Simulation summary

Crystal, Space group, Theory, Bulk modulus [GPa], measured
monoclinic SrAl₂O₄ (strontium aluminate), P2₁/c, DFT-r2SCAN, 92, -
Ti2NbGe2, P4/mbm, DFT-r2SCAN, 156, -
HfTi2Sn, Cmcm, DFT-r2SCAN, 112, -
1T-ZrS2, P-3m1, r2SCAN+D4, 34, "bulk modulus = 32.7 GPa (powder, synchrotron XRD without pressure medium)"
tetragonal NTiV, P4/nmm, DFT-r2SCAN, 242, -
SrTiSi2O7, Cmcm, DFT-r2SCAN, 105, -
trigonal ordered Mg₁.₅Cd₀.₅Au, P3̄m1, DFT-r2SCAN, 76, -
monoclinic K₂S₃Sn₂, P2₁/c, r2SCAN+rVV10, 19, -
TlTa2S4, P-6m2, r2SCAN+rVV10, 60, -
tetragonal Cu₁₂GaSi₃, P4/mmm, DFT-r2SCAN, 160, -
orthorhombic Ni₄Pd, Immm, DFT-r2SCAN, 206, -
rhombohedral GaLa₂Rh₃, R3̄m, DFT-r2SCAN, 121, -
orthorhombic CuLa₂Si₃, Fmmm, DFT-r2SCAN, 94, -
orthorhombic CdO₂Sr, Pnma, DFT-r2SCAN, 105, -
orthorhombic CuHfKTe₃, Cmcm, r2SCAN+rVV10, 32, -
cubic O₇Pa₂Pb₂, Fd3̄m, DFT-r2SCAN, 115, -